Hf$_4$PdPtNi$_2$Si$_4$ (space group #6); LAK; cell volume per atom: 18 Å³/atom
lithium gallium oxide (space group #160); DFT (PBEsol); cell volume per atom: 11 Å³/atom [observed: LiGaO2 (Pna21): volume = 10.75 Å³/atom (diffraction)]
ScRu2CoGa4 (space group R-3m); PET-OMat-S (machine-learned potential); cell volume per atom: 15 Å³/atom
Sc5ZrSb6 (space group C2/m); PET-MAD-S 1.6 (machine-learned potential); cell volume per atom: 25 Å³/atom
Cu$_8$In (space group #71); DFT (PBEsol); cell volume per atom: 12 Å³/atom
La$_6$As$_2$SbP$_3$ (space group #12); MACE-MPA-0 (machine-learned potential); cell volume per atom: 30 Å³/atom
BaSr$_2$CaS$_4$ (space group #65); DFT (PBEsol); cell volume per atom: 27 Å³/atom
tetragonal cesium strontium chloride; PBEsol+D3(BJ); cell volume per atom: 33 Å³/atom
Cs$_4$K$_3$RbHg$_4$Te$_4$ (space group #16); MACE-MPA-0 (machine-learned potential); cell volume per atom: 42 Å³/atom
Lu$_5$ScIrO$_{12}$ (space group #1); r²SCAN+D3(BJ); cell volume per atom: 12 Å³/atom
PdGeBi (space group C2/m); DFT (PBEsol); cell volume per atom: 22 Å³/atom
Zr$_4$PtGa (space group #124); DFT (PBEsol); cell volume per atom: 20 Å³/atom
Mg4La4Zn3CdIn4 (space group P-43m); DFT (PBEsol); cell volume per atom: 24 Å³/atom
ScIn$_2$S$_4$ (space group #12); rev-vdW-DF2; cell volume per atom: 24 Å³/atom
ZrRuSi (space group #11); r2SCAN meta-GGA; cell volume per atom: 16 Å³/atom [observed: ZrRuSi (P-62m): volume = 15.78 Å³/atom (diffraction)]
BaCuAgO$_2$ (space group #15); AM05; cell volume per atom: 17 Å³/atom
Sb4TeSe3Br4 (space group P3m1); SCAN+rVV10; cell volume per atom: 31 Å³/atom
Ti$_2$AgAu$_3$Ga$_2$ (space group #99); DFT (PBEsol); cell volume per atom: 16 Å³/atom
Ba$_4$Pd$_2$TeS (space group #74); r2SCAN meta-GGA; cell volume per atom: 37 Å³/atom
Mn2Fe10Pt2CoNi (space group Imm2); r2SCAN meta-GGA; cell volume per atom: 12 Å³/atom
ZrSnGeSiO$_8$ (space group #6); MACE-MPA-0 (machine-learned potential); cell volume per atom: 11 Å³/atom
MgCd$_2$Se$_3$ (space group #12); SevenNet-0+D3(BJ) (machine-learned potential); cell volume per atom: 22 Å³/atom
Mg$_4$Pd$_5$Au (space group #123); PET-OMat-S (machine-learned potential); cell volume per atom: 16 Å³/atom
SnGe$_3$Si$_9$C (space group #8); r2SCAN meta-GGA; cell volume per atom: 20 Å³/atom